First-principles data

formula	symmetry	method	volume [A^3/atom]	lab value
LuAl$_4$	Imma	DFT (r2SCAN)	17.9	-
TiPd$_3$Zn$_2$	P2/m	DFT (r2SCAN)	14.5	-
Ca$_4$PBr$_5$	C2/m	r2SCAN+rVV10	29.9	-
RbKU$_2$O$_6$	Fm$\bar{3}$m	DFT (r2SCAN)	16.1	-
Zr$_2$AlSi$_3$	Amm2	DFT (r2SCAN)	17.1	-
RhCuBe$_2$	P4/mmm	DFT (r2SCAN)	10.2	-
Ba$_2$AgWO$_6$	I4/m	DFT (r2SCAN)	14.6	-
CsZr4N5	R-3m	DFT-PBEsol	13.8	-
Os2Ir3Pd2	R-3m	DFT (r2SCAN)	14.3	-
BeB$_2$O$_4$	Cc	r2SCAN+U	7.1	-
HfZrN$_2$	P6$_3$/mmc	DFT (r2SCAN)	11.9	-
Mg3Ti2C	P63/mmc	DFT (r2SCAN)	17.5	-
HfZnGa$_2$	P4$_2$/mmc	DFT (r2SCAN)	16.1	-
Zn4O3S	I-42m	DFT (r2SCAN)	13.5	-
Rb$_2$K$_2$Bi$_2$Si$_2$O$_7$(CO$_3$)$_2$	C2	DFT (r2SCAN)	15.2	-
Mg$_3$HfTa$_6$O$_{20}$	Cmm2	hybrid DFT (HSE06)	11.5	-
LaAgPd5ThS8	Pmmm	DFT (r2SCAN)	19.7	-
BaGa$_2$Te$_4$	P422	r2SCAN+rVV10	34.8	-
Na$_7$ZnAlSi$_3$O$_{12}$	P1	DFT (r2SCAN)	12.6	-
Bi$_2$Al$_4$O$_9$	Pbam	hybrid DFT (HSE06)	11.9	volume = 11.91 Å³/atom (diffraction)
fcc Th	-	DFT (r2SCAN)	32.0	volume = 32.86 Å³/atom (diffraction)
Hg	R-3m	DFT (r2SCAN)	27.0	volume = 23.35 Å³/atom (diffraction)
AgCuAl2Te4	I-4	r2SCAN+rVV10	28.6	-
Ba$_5$Ho$_8$Mn$_4$O$_{21}$	I4/m	r2SCAN+U	14.3	volume = 14.50 Å³/atom (diffraction)